Simulation summary

Compound & Symmetry & experiment & Method & Result \\
\hline
Li₂KAsBr₆ & R3̄ & - & PBEsol & static εr 10.4 \\
ordered TiSn₀.₅Ge₀.₅O₄ & Cmmm & - & HSE06 & calculated lowest direct bandgap 3.143 eV \\
B3 magnesium oxide & - & MgO (Fm-3m): volume 9.34 Å³/atom (300 K, diffraction) & PBEsol & mean atomic volume 12.0 Å3/atom \\
Sn2AsTe & R-3m & - & PBEsol & density of electronic states g(E) within roughly 0.2 eV on either side of the Fermi level 0.564 states/eV per atom; intraband plasma frequency ωp (isotropic average) 6.835 eV; basal-plane Drude plasma energy ħω_p 7.123 eV; free-carrier plasma energy in the c direction 6.218 eV; direction-averaged ρλ 9.706 10⁻¹⁶ Ω m²; bulk resistivity × MFP, basal plane 9.037 10⁻¹⁶ Ω m² \\